lead copper hydride PbCuH₄ [P4/mmm] by MACE-MPA-0 (machine-learned potential) (remark: doubtful: it relaxed to a cell whose proportions differ from the given one's by over 8%) → C11 44.59 GPa, C12 41.41 GPa, C13 18.37 GPa, C33 57.43 GPa, C44 -8.40 GPa
ZnLiAl [P4mm] by GGA-PBEsol (remark: doubtful: the cell is unstable against strain in DFT) → C11 71.97 GPa, C12 46.93 GPa, C13 18.99 GPa, C33 100.5 GPa, C44 -59.38 GPa
cubic barium zirconate, pressure: 4 GPa by GGA-PBEsol (remark: doubtful) → C11 358.1 GPa
lanthanum scandate (LaScO₃) [P3m1] by GGA-PBE (remark: doubtful: the cell is unstable against strain in DFT) → C11 187.1 GPa, C12 136.9 GPa, C13 69.01 GPa, C33 123.9 GPa, C44 60.91 GPa
gallium copper sulfide GaCuS₂ [P3m1] by PET-OMAD-S (machine-learned potential) (remark: doubtful: the cell is unstable against strain in DFT) → C11 53.86 GPa, C12 132.2 GPa, C13 64.33 GPa, C33 174.3 GPa, C44 -8.53 GPa
indium (In) [Fm3̄m] by PET-OMat-S (machine-learned potential) → C11 26.82 GPa, C12 38.36 GPa, C44 21.04 GPa
CsTi₂CP [P4mm] by GGA-PBEsol → C11 119.0 GPa, C12 66.91 GPa, C13 16.28 GPa, C33 62.64 GPa, C44 -1.07 GPa
silver copper bromide Ag₂CuBr₃ [P3̄m1] by GGA-PBEsol (remark: doubtful: the cell is unstable against strain in DFT) → C11 41.94 GPa, C12 72.85 GPa, C13 51.93 GPa, C33 73.59 GPa, C44 15.54 GPa
Hg₂AsI [P3m1] by PET-OMat-S (machine-learned potential) → C11 21.65 GPa, C12 45.56 GPa, C13 24.36 GPa, C33 70.08 GPa, C44 -11.30 GPa
Pt₄GeSi [P6̄m2] by MACE-MPA-0 (machine-learned potential) → C11 190.0 GPa, C12 316.6 GPa, C13 169.8 GPa, C33 149.1 GPa, C44 29.24 GPa
NaAgBrI [R3m] by MACE-MPA-0 (machine-learned potential) → C11 19.89 GPa, C12 25.88 GPa, C13 14.13 GPa, C33 31.19 GPa, C44 -1.30 GPa
Co-Ni-V compound Co₃NiV₈ [Pm3̄m] by PET-OMat-S (machine-learned potential) → C11 185.3 GPa, C12 142.9 GPa, C44 -9.81 GPa
zinc tin oxide ZnSnO₂ [P4mm] by LDA (remark: doubtful: the cell is unstable against strain in DFT) → C11 104.0 GPa, C12 95.23 GPa, C13 9.29 GPa, C33 20.39 GPa, C44 -7.71 GPa
Pt [Fm-3m] by GFN1-xTB (tight binding) → C11 198.9 GPa, C12 189.3 GPa, C44 -15.66 GPa; vs observed: C11 348.7 GPa (single crystal, 300 K, inelastic X-ray scattering), C12 250.7 GPa (single crystal, 300 K), C44 76.5 GPa (single crystal, 300 K)
sodium tantalum sulfide NaTaS₃ [R3c] by MACE-MPA-0+D3(BJ) (machine-learned potential) (remark: doubtful: the cell is unstable against strain in DFT) → C11 92.25 GPa, C12 64.69 GPa, C13 41.37 GPa, C33 80.78 GPa, C44 -7.47 GPa
LaGdO3 [P3m1] by MACE-MPA-0 (machine-learned potential) → C11 194.2 GPa, C12 127.8 GPa, C13 78.95 GPa, C33 145.5 GPa, C44 52.38 GPa